First-principles data

* wolframite-type NiMoO4 (P2/c), +0.8% uniaxial strain along [010]: PBEsol+U magnetic moment per atom 0.33 μ_B/atom
* Ir2CoPt (P4mm), spins up-up-down-down: rVV10 magnetic moment per atom 0.00 μ_B/atom
* FeRuPt<sub>4</sub>Ni<sub>4</sub> (#99): DFT (r2SCAN) magnetic moment per atom 0.81 μ_B/atom
* Hf<sub>2</sub>VS<sub>2</sub>Se<sub>4</sub> (#164): rVV10 magnetic moment per atom 0.12 μ_B/atom
* NaMnO<sub>2</sub> (#13), +1.5% uniaxial strain along [001], other dimensions held: hybrid DFT (HSE06) magnetic moment per atom 0.00 μ_B/atom
* Fe<sub>3</sub>Pd<sub>3</sub>Pt<sub>2</sub>Ni<sub>2</sub> (#6), on the lattice of Fe3Co3Pt2Ni2: DFT (PBEsol) magnetic moment per atom 1.14 μ_B/atom
* YFe3 (R-3m): SCAN magnetic moment per atom 1.67 μ_B/atom; vs experiment: saturation moment per atom = 1.33 μB (2 K, SQUID magnetometry)
* CuCrTe<sub>2</sub> (#166), at 4 GPa: DFT (PBEsol) magnetic moment per atom 0.67 μ_B/atom
* Mg2GdAu (I4/mmm): DFT (r2SCAN) magnetic moment per atom 0.00 μ_B/atom
* Co3Ni2AgIn2 (R3m): r2SCAN+rVV10 magnetic moment per atom 0.78 μ_B/atom
* ordered MnGa<sub>0.25</sub>Al<sub>0.75</sub> (#47), spins ferromagnetic: DFT (LDA) magnetic moment per atom 1.17 μ_B/atom
* Cr2Pd3Pt5 (Pm), spins alternating (001) planes: hybrid DFT (HSE06) magnetic moment per atom 0.04 μ_B/atom
* Ca2V3O8 (C2/m), -1.5% biaxial strain in the (001) plane: HISS magnetic moment per atom 0.23 μ_B/atom
* Sc5MnPd4 (P4/mmm), spins ferromagnetic: hybrid DFT (HSE06) magnetic moment per atom 0.33 μ_B/atom
* Co<sub>2</sub>Ni<sub>3</sub> (#139): DFT (PBEsol) (remark: doubtful) magnetic moment per atom 1.03 μ_B/atom
* Ir<sub>3</sub>Co<sub>4</sub>Rh (#99): HLE17 magnetic moment per atom 1.15 μ_B/atom